At the LDA level, 8H-zinc(II) sulfide shows a calculated band gap of 1.8 eV. Experiment gives ZnS (P63mc) a band gap of 3.83 eV (8H). According to PBEsol, AgGa3 (Cmmm, #65) has an E_form of 0.0 eV/atom. At the MACE-MPA-0 (machine-learned potential) level, IrCu6Al (R-3m) (-1% biaxial strain in the (0001) plane) shows a strain energy Es of 2.445 meV atom⁻¹ and a direction-averaged in-plane stress σip (positive for tension) of -3.120 GPa. At the SevenNet-l3i5 (machine-learned potential) level, NbBi2O6 (Pbca, #61) shows an average volume per atom of 14 Å^3/atom. Experiment gives it a volume of 13.63 Å³/atom (295 K, diffraction). According to LDA, B2 CoAl (Pm-3m) (-1% biaxial strain in the (001) plane) has a minimum optical phonon frequency ω_min at the Γ point (imaginary modes negative) of 352.8 cm-1. According to PBEsol, PbGe2Te3 (P-3m1, #164) (remark: without LO-TO splitting) has a highest phonon wavenumber at q = 0 (without LO–TO splitting) of 159 cm-1. At the r2SCAN level, Si2CGe (P3m1) (-0.75% uniaxial strain along [0001]) shows a mean density of states in a window of roughly ±0.4 eV centred on EF of 0.129 states/eV per atom, a strain energy Es of 0.714 meV atom⁻¹ and an axial stress under uniaxial loading (tensile positive) of -2.156 GPa. According to PBE, Ag2Cd (Immm, #71) (+2.4% (001) biaxial strain) has a calculated band gap of 0.0 eV. According to PBEsol, WC-type tantalum monocarbide (P-6m2, #187) (3 GPa) has a bulk modulus K of 323 GPa. Experimentally, TaC (Fm-3m) at ambient pressure has a bulk modulus of 344 GPa (room-temperature experiment of Brown et al. 1966). According to r2SCAN, copper(II) oxide (CuO) (P4_2/mnm, #136) has a mean density of states in a window of roughly ±0.2 eV centred on EF of 0.979 states/eV per atom. At the PBE level, InGaNAs (Pmm2, #25) shows an E_form of 0.0 eV/atom. According to r2SCAN, Nb2VN3 (P-6m2, #187) has a mean density of states in a window of roughly ±0.2 eV centred on EF of 0.115 states/eV per atom.